Computed values

formula & space group & case & functional & remark & result & measured \\
\hline
PbHgSn$_{2}$Se$_{4}$ & Pmmm & - & TM & - & density of states within about 0.2 eV of the Fermi level 0.141 states/eV per atom & - \\
InGaS$_{2}$ & R3m & - & r2SCAN+D3(BJ) & - & electron effective mass 0.20 electron masses & - \\
monoclinic Sb₂SSeTe & P2₁/m & - & rVV10 & - & bulk modulus 28 GPa & - \\
open-framework elemental silicon (Si24) & Cmcm & - & GW (G0W0@r2SCAN) & - & calculated smallest direct gap 1.134 eV & smallest direct gap = 1.51 eV (single crystal, optical absorption) \\
Si$_{2}$CGe & P3m1 & +0.8% biaxial strain in the (0001) plane & HSEsol+SOC & - & calculated band gap 0.0 eV & - \\
HfZrNiS$_{4}$ & Cm & +2% biaxial strain in the (001) plane, other dimensions held & HSE06 hybrid DFT & - & calculated band gap 1.0 eV & - \\
YCo$_{4}$Ga & F$\bar{4}$3m & -3% uniaxial strain along [001], other dimensions held & HSE06 hybrid DFT & - & lowest optical phonon at the zone centre (negative if imaginary) 104.9 cm⁻¹ & - \\
Hf2TiSe6 & R-3 & -3% biaxial strain in the (0001) plane & r2SCAN+D3(BJ) & - & lattice constant a 6.196 Å; lattice constant c 18.69 Å; density 7.045 g/cm³; mean distance to the nearest neighbour 2.574 Å; shortest distance from Ti to its first shell of neighbours 2.558 Å; longest distance from Ti to its first shell of neighbours 2.558 Å & - \\
Nb$_{4}$Co$_{3}$Ir & I4/mmm & - & r2SCAN meta-GGA & - & formation energy -0.1 eV per atom & - \\
Ba2LiAgP2 & C2/m & - & TASK & - & hole mass (harmonic mean over directions) 0.280 m_e & - \\
HfIrCoAl & F$\bar{4}$3m & - & r2SCAN-L & - & magnetic moment 0.2 μB per atom & - \\
Ba2AgAuO4 & C2/m & - & DFT (PBEsol) & - & lowest optical phonon at the zone centre (negative if imaginary) 42.29 cm⁻¹ & - \\
CoAu$_{5}$ & Cmmm & - & r2SCAN meta-GGA & not the ground state & magnetic moment 0.3 μB per atom & - \\
Mg$_{3}$HgO$_{4}$ & Imm2 & - & HSE06 hybrid DFT & - & calculated band gap 2.2 eV & - \\
Ga$_{2}$AlB$_{2}$N$_{5}$ & Imm2 & at 6 GPa & r2SCAN+rVV10 & without LO-TO splitting & highest zone-center phonon 1034 cm⁻¹ & - \\
SrCaMg$_{4}$Ga$_{2}$Sn$_{2}$ & Amm2 & - & DFT (PBEsol) & - & volume 25 Å³ per atom & - \\
BaSr$_{3}$Co$_{2}$Pd$_{2}$N$_{2}$ & Fmmm & -0.5% biaxial strain in the (010) plane & r2SCAN meta-GGA & - & lowest optical phonon at the zone centre (negative if imaginary) -32.12 cm⁻¹ & - \\
L10 MnPd & P4/mmm & - & r2SCAN meta-GGA & - & lattice constant a 2.892 Å; lattice constant c 3.559 Å; density 9.005 g/cm³; mean distance to the nearest neighbour 2.710 Å; shortest distance from Pd to its first shell of neighbours 2.710 Å; longest distance from Pd to its first shell of neighbours 2.892 Å & a = 2.877, c = 3.585 Å (diffraction) \\
Ba$_{3}$SrO$_{4}$ & Cmmm & - & HSE06 hybrid DFT & - & lattice constant a 7.702 Å; lattice constant b 10.88 Å; lattice constant c 3.846 Å; density 5.807 g/cm³; mean distance to the nearest neighbour 2.693 Å; mean distance from Ba to its 6 nearest neighbours 2.739 Å & - \\
LaZnAl$_{2}$Si & Fmm2 & - & r2SCAN meta-GGA & - & density of states within about 0.4 eV of the Fermi level 0.431 states/eV per atom & - \\
ZrNbGaC & P6$_{3}$mc & - & r2SCAN+SOC & - & volume 16 Å³ per atom & - \\
Cd$_{8}$S$_{7}$O & P3m1 & - & PET-MAD-S 1.6 (machine-learned potential) & - & elastic Debye temperature 202.5 K & - \\
HfNbC$_{2}$ & R3m & - & HSE12s+SOC & - & calculated band gap 0.0 eV & - \\
Cd$_{2}$NH & R$\bar{3}$m & - & DFT-LDA & - & formation energy 0.5 eV per atom & - \\